DFT results

formula, symmetry, system, functional, result, observed
SrCuN, Pnma, -, r2SCAN meta-GGA, net magnetic moment μ 0.00 μ_B/atom, -
CsAg2Bi, I41/amd, -, DFT (PBEsol), net magnetic moment μ 0.00 μ_B/atom, -
Ba4Cu3CrO8, P42/mmc, -, r²SCAN+U, formation energy -2.12 eV per atom, -
K2Ca2CuO2(CO3)2, Cmce, -, "r²SCAN linear response, mean field", mean-field Néel temperature T_N from linear-response theory 425 K, -
Cs4InCrCl8, I4/mmm, -, r²SCAN+U, maximum local moment m_max 3.00 μB; μ0M 0.00 T; energetic preference for ferromagnetism over the lowest-lying alternative ordering -34 meV per magnetic atom, -
SrCuCrS3, Cmcm, -, r2SCAN meta-GGA, maximum spin polarization of the current over all directions 0.0 %; maximum altermagnetic splitting ΔE_max 0.00 eV; average altermagnetic spin splitting 0.000 eV; stabilization energy of the best altermagnetic state over the best non-altermagnetic state -20.6 meV per magnetic atom, -
NbVF6, Fm-3m, -, DFT (PBE), K0 84 GPa, -
SrPtZn2, R-3m, -, r2SCAN meta-GGA, computed band-gap energy 0.00 eV, -
Na5Fe4O9, P-3m1, -, r²SCAN+U, ρ 4.11 g cm⁻³; density of states at the Fermi energy 0.12 per eV per atom, -
Re2I3Cl5, P2/c, -, r²SCAN+rVV10, mean atomic volume 28.6 A^3/atom, -
HfTi2B4, Immm, -, r2SCAN meta-GGA, net magnetic moment μ 0.00 μ_B/atom, -
KSbAsCl7, Ima2, -, r²SCAN+rVV10, mean atomic volume 30.1 A^3/atom, -
Cr8O21, P1, element: Li, derived from the filling of voids (a learned potential's choice of filling), Li intercalation capacity 35 mAh/g, -
monoclinic V6C5, C2/m, -, r2SCAN meta-GGA, mean atomic volume 9.7 A^3/atom, V6C5 (P3112): volume = 9.79 Å³/atom (diffraction)
KMnCrF6, F-43m, -, DFT (PBE), maximum local moment m_max 4.12 μB; μ0M 0.00 T, -
KSrBiF6, P-6, -, HSE06 hybrid DFT, computed min. direct gap 6.88 eV; ρ 5.56 g cm⁻³; decomposition energy ΔEd (compound minus competing phases) 16 meV/atom, -
BiI3, R-3, -, DFT (PBE), net magnetic moment μ 0.00 μ_B/atom, -
LiPtIn2, Cmcm, -, r2SCAN meta-GGA, mean atomic volume 20.3 A^3/atom, -
Li2(HF2)F, P-6m2, -, DFT (PBE), net magnetic moment μ 0.00 μ_B/atom, -
CuCo(SeO3)2, P21/c, -, r²SCAN+U, formation energy -0.97 eV per atom, -
RbLiLu2S4, R-3m, "gap: HSE06, wavelength: 589, thickness: 500", "an independent-particle absorption spectrum (r²SCAN+rVV10, shifted to HSE06's gap)", computed absorption onset offset E_onset − Eg 0.97 eV; polarization anisotropy of the absorption onset 0.00 eV; absorption coefficient at 589 nm 0.00 per μm; theoretical maximum solar cell efficiency for a film 500 nm thick 0.0 %; refractive index at 589 nm 2.35; optical anisotropy Δn (589 nm) 0.102, -
Ba3SiTeS4, Pnma, -, HSEsol, computed min. direct gap 3.23 eV; bandgap calculated with spin–orbit coupling (SOC) 3.08 eV; ρ 4.52 g cm⁻³; decomposition energy ΔEd (compound minus competing phases) -6 meV/atom, -
K2AgFeI6, P21/c, -, r²SCAN+rVV10, computed min. direct gap 0.50 eV, -
high-pressure orthorhombic FeP4, -, -, DFT (PBE), computed min. direct gap 1.06 eV, "FeP4 (monoclinic, P21/c): band gap = 0.32 eV (300 K, thermal gap, twice the resistivity activation energy, resistivity vs temperature)"